NiPd₂Si₃ [P2₁/c] by r2SCAN meta-GGA → mean atomic volume 13.8 A^3/atom
WMoS4 [P-6m2] by r2SCAN+rVV10 → mean atomic volume 18.1 A^3/atom
YNb₃O₆ [P6₃/mcm] by r2SCAN meta-GGA → mean atomic volume 12.8 A^3/atom
Pr₂TeSe₂ [I4̄2d] by r2SCAN+rVV10 → mean atomic volume 29.0 A^3/atom
Cs₆Cu₁₂ScTi₂Mo₂ReTe₈Se₁₂S₄ [Pm] by r2SCAN meta-GGA → mean atomic volume 28.9 A^3/atom
CsNi₃₀Be₁₆As₂ [P4/mmm] by r2SCAN meta-GGA → mean atomic volume 10.4 A^3/atom
TiNbCoNiSi₂ [Pmn2₁] by r2SCAN meta-GGA → mean atomic volume 13.1 A^3/atom
Na2LuBiTe4 [P2/c] by r2SCAN+rVV10 → mean atomic volume 31.2 A^3/atom
Sc2Mg2Zr4Nb2Al9 [R-3m] by r2SCAN meta-GGA → mean atomic volume 18.5 A^3/atom
B₂TeO₆ [P2₁/c] by r2SCAN+D4 → mean atomic volume 10.7 A^3/atom
chalcopyrite CdGeP2 [I-42d] by r2SCAN meta-GGA → mean atomic volume 22.5 A^3/atom [observed: volume 22.15 Å³/atom (diffraction)]
CsTbMgTe3 [Cmcm] by r2SCAN+rVV10 → mean atomic volume 37.3 A^3/atom
GaVO₄ [C2/m] by r2SCAN meta-GGA → mean atomic volume 11.4 A^3/atom
Fe2NiRhSbAs7 [P1] by r2SCAN meta-GGA → mean atomic volume 16.7 A^3/atom
MoB₆O₁₂ [R3̄] by r2SCAN meta-GGA → mean atomic volume 10.6 A^3/atom
KHgAs [P6₃/mmc] by r2SCAN+rVV10 → mean atomic volume 29.0 A^3/atom [observed: volume 29.24 Å³/atom (diffraction)]